Formula	Space group	Case	observed	Theory	Average volume per atom [Å³ per atom]
orthorhombic KNb3O8 (potassium triniobate)	#59	-	KNb3O8 (Cmcm): volume 14.91 Å³/atom (diffraction)	HSE	16
HgZn2Be2S5	C2	-	-	r²SCAN+rVV10	18
orthorhombic Ag3NaO4	#47	-	-	r²SCAN	13
triclinic Cd4GaGe3Li7MgO16	#1	-	-	r²SCAN	12
cubic LiB6 (lithium hexaboride)	#221	-	-	r²SCAN	10
cubic CaCu3O4	#223	-	-	r²SCAN+U	11
trigonal Cl13KNb3Y	#143	-	-	r²SCAN+rVV10	25
cubic Al7Dy6Ni16	#225	-	-	r²SCAN	15
monoclinic GaSe (gallium selenide)	#12	-	GaSe (P63/mmc): volume 24.13 Å³/atom (diffraction)	vdW-DF-cx	24
trigonal B4CHg3NTi5	#156	spin-paired calculation	-	r²SCAN	13
Li3U3Sb4	I-43d	-	-	r²SCAN	24
trigonal Ag14Ga7In6O28Tl	#147	-	-	r²SCANh	13